Calculations on O8Ti3V (space group C222) (uniaxial [100] strain of -2%) with DFT (PBEsol) yield a unit-cell edge length a of 5.224 Å, a b-axis lattice constant of 9.554 Å, a unit-cell parameter c of 5.378 Å, a density of 3.990 g cm⁻³, a mean nearest-neighbour distance of 1.912 Å and a d_min(V–first shell) of 1.895 Å.
With r2SCAN meta-GGA, we obtain for ordered Ta0.5Nb0.5WAs4 (space group Cm) (biaxial ε_∥ = -2%, (100) plane) a unit-cell edge length a of 13.76 Å, a b-axis lattice constant of 3.321 Å, a unit-cell parameter c of 9.042 Å, a density of 10.04 g cm⁻³, a mean nearest-neighbour distance of 2.544 Å and a d_min(As–first shell) of 2.408 Å.
Calculations on Ag3Cu2PdSn2 (space group Pm) (biaxial ε_∥ = -1%, (100) plane) with DFT (PBEsol) yield a unit-cell edge length a of 4.967 Å, a b-axis lattice constant of 4.500 Å, a unit-cell parameter c of 5.804 Å, a density of 10.17 g cm⁻³, a mean nearest-neighbour distance of 2.742 Å and a d_min(Pd–first shell) of 2.714 Å.
With DFT (PBE), we obtain for CrMo2N4W (space group P3m1) (biaxial ε_∥ = -1%, (0001) plane) (remark: doubtful) a unit-cell edge length a of 2.813 Å, a unit-cell parameter c of 11.16 Å, a density of 10.51 g cm⁻³, a mean nearest-neighbour distance of 2.116 Å, a d_min(Mo–first shell) of 2.141 Å and a maximum first-shell Mo–neighbour separation r_max of 2.235 Å.
With DFT (PBE), we obtain for AsMgNa (space group P4/nmm) (uniaxial [001] strain of -1.5%) a unit-cell edge length a of 4.436 Å, a unit-cell parameter c of 7.067 Å, a density of 2.919 g cm⁻³, a mean nearest-neighbour distance of 2.781 Å, a d_min(Na–first shell) of 2.947 Å and a maximum first-shell Na–neighbour separation r_max of 3.668 Å. Experimentally, unstrained AsMgNa (P4/nmm) has a = 4.417, c = 7.13 Å (diffraction).
With DFT (PBEsol), we obtain for a nanosheet of AlSe2Te2V a unit-cell edge length a of 3.294 Å, a b-axis lattice constant of 6.555 Å, a mean nearest-neighbour distance of 2.544 Å and a height difference Δz between the highest and lowest atoms of 3.331 Å.
With DFT (PBEsol), we obtain for Ni3Cu3Sn2 (space group Amm2) (+2.4% biaxial strain in the (001) plane) a unit-cell edge length a of 4.348 Å, a b-axis lattice constant of 5.482 Å, a unit-cell parameter c of 8.981 Å, a density of 9.374 g cm⁻³, a mean nearest-neighbour distance of 2.542 Å and a d_min(Cu–first shell) of 2.492 Å.
With DFT (PBEsol), we obtain for HfMo2N3 (space group C2/m) (biaxial ε_∥ = +0.8%, (010) plane) a unit-cell edge length a of 12.59 Å, a b-axis lattice constant of 2.902 Å, a unit-cell parameter c of 7.624 Å, a density of 10.88 g cm⁻³, a mean nearest-neighbour distance of 2.182 Å and a d_min(Mo–first shell) of 2.165 Å.
Calculations on AlO3Sc perovskite (biaxial ε_∥ = +0.75%, (010) plane) with DFT (PBEsol) yield a unit-cell edge length a of 5.265 Å, a b-axis lattice constant of 7.160 Å, a unit-cell parameter c of 4.962 Å, a density of 4.259 g cm⁻³, a mean nearest-neighbour distance of 1.932 Å and a d_min(O–first shell) of 1.895 Å. As measured, AlO3Sc (Pnma) has a = 5.232, b = 7.204, c = 4.937 Å (diffraction, on the paper's own axes). As measured, unstrained AlO3Sc (perovskite, Pnma) has a density of 4.28 g/cm³.
Calculations on TiWMoAl (space group F-43m) with DFT (PBE) yield a unit-cell edge length a of 6.314 Å, a density of 9.356 g cm⁻³ and a mean nearest-neighbour distance of 2.734 Å.
With DFT (PBEsol), we obtain for CdMnTe2 (space group R3m) (ferromagnetic) a unit-cell edge length a of 4.522 Å, a unit-cell parameter c of 21.86 Å, a density of 5.438 g cm⁻³ and a mean nearest-neighbour distance of 2.723 Å.
Calculations on ordered Sn0.5Si0.5O2 (space group Pmn21) (biaxial ε_∥ = -1%, (001) plane) with DFT (PBE) yield a unit-cell edge length a of 2.956 Å, a b-axis lattice constant of 9.093 Å, a unit-cell parameter c of 4.522 Å, a density of 5.759 g cm⁻³, a mean nearest-neighbour distance of 1.871 Å and a d_min(O–first shell) of 1.785 Å.